First-principles data

- MgAu₃Al₅ (P4/nmm): r2SCAN atomic volume 18.4 A^3/atom
- Cr₄Pd (I4/m): r2SCAN+rVV10 ΔHf 0.06 eV/atom
- YPO₄ (Pnma): r2SCAN bulk modulus B0 32 GPa [observed: YPO4 (zircon, I41/amd): bulk modulus 149 GPa (300 K, synchrotron powder XRD)]
- WNi₂B₂ (C2/m): PBEsol ΔHf -0.34 eV/atom
- Sc₂Ge₂Te₅ (P1): r2SCAN+rVV10 computed E_gap 0.16 eV
- TiNb₂O₃ (P4/mmm): r2SCAN+U atomic volume 12.1 A^3/atom
- Cr₃Si₄O₁₂ (P2₁): r2SCAN+U+rVV10 (remark: the magnetic order is undecided) magnetic moment per atom 0.11 μB per atom
- LaF₃ (P6₃/mmc): r2SCAN atomic volume 13.8 A^3/atom [observed: volume 13.70 Å³/atom (diffraction)]
- Co4Pd6Pt4Be (I4/mmm): PBEsol ΔHf -0.13 eV/atom
- Mn₂VO₅ (C2/c): HSE06 HSE06-calculated average altermagnetic (AM) splitting of opposite-spin bands 0.082 eV
- YCoMnF₇ (P2₁2₁2₁): r2SCAN+U crystallographic density Dx 4.45 g/cm³
- CaSnN2 (I-42d), (001) surface: r2SCAN+rVV10 γ_surf 1.43 J/m^2
- NaSr3RuO6 (R-3c): HSE06 computed smallest direct gap 2.93 eV
- Fe₂Pd₃Si (P4/mmm): r2SCAN bulk modulus B0 170 GPa
- BaSr₃Bi₂Fe₂O₁₂ (P1), start: r²SCAN: spin-polarised G0W0 from r2SCAN energy of the lowest unoccupied d state above the CBM (G0W0 from r2SCAN) 0.15 eV
- MgPdInSb₃ (Cm): r2SCAN+rVV10 atomic volume 25.7 A^3/atom
- PbGe₂O₆ (101̄0) (P321): r2SCAN γ_surf 1.23 J/m^2
- Sc2Mn3Ge (Ama2): r2SCAN ΔHf -0.37 eV/atom
- CuNbO₄ (P2/c): r2SCAN crystallographic density Dx 5.80 g/cm³, energy relative to competing phases 73 meV atom⁻¹, cohesive energy per atom 5.49 eV/atom
- CuCr₂S₃Br (R3̄m): r2SCAN+rVV10 largest local moment 2.81 μB, net magnetization 0.55 T, energy of the lowest non-ferromagnetic order relative to the ferromagnetic state 4 meV per magnetic atom
- LiZnIn₃Bi₄ (R3m): r2SCAN+rVV10 ΔHf -0.10 eV/atom
- Sn₃Bi₂ (R3̄m): r2SCAN+rVV10 ΔHf 0.05 eV/atom
- SiO₂ (I4̄2d): r2SCAN+rVV10 computed smallest direct gap 6.57 eV [observed: SiO2 (P42/mnm): optical gap 8.75 eV (single crystal, 290 K, optical absorption threshold)]
- MnRu (Pm-3m): r2SCAN bulk modulus B0 206 GPa